At the PBE level, stannite-type CZTSe (biaxially strained by +0.5% in the (100) plane) shows a cell volume per atom of 24.0 Å³ per atom. Experimentally, unstrained Cu2ZnSnSe4 (I-42m) has a volume of 22.93 Å³/atom (diffraction).
According to PBEsol, alpha-silicon nitride (No. 159) (biaxially strained by +0.5% in the (11-20) plane) has a cell volume per atom of 10.6 Å³ per atom. As measured, unstrained Si3N4 (P31c) has a volume of 10.49 Å³/atom (diffraction).
At the PBEsol level, MgS (R3m) shows a cell volume per atom of 22.6 Å³ per atom. When MgS (Fm-3m) is measured, the volume is 17.61 Å³/atom (diffraction).
According to SevenNet-0 (machine-learned potential), cubic cesium lead trichloride has a cell volume per atom of 37.8 Å³ per atom. As measured, CsPbCl3 (Pm-3m) has a volume of 35.22 Å³/atom (diffraction).
According to PET-OMAD-S (machine-learned potential), Al3 Cu4 Ru3 (No. 6) has a cell volume per atom of 12.7 Å³ per atom.
At the EAM (force field) level, Au1 Mg1 Pd6 (No. 123) (biaxially strained by +3% in the (110) plane) shows a cell volume per atom of 16.2 Å³ per atom.
According to PET-OMat-S (machine-learned potential), C4 Ru1 Sc3 (No. 71) has a cell volume per atom of 11.6 Å³ per atom. In the lab, C4 Ru1 Sc3 (Immm) shows a volume of 11.51 Å³/atom (293 K, diffraction).
According to PET-OMAD-S (machine-learned potential), Mo2 N5 Si2 V1 (No. 160) ([0001] axis strained uniaxially by +0.75%) has a cell volume per atom of 8.8 Å³ per atom.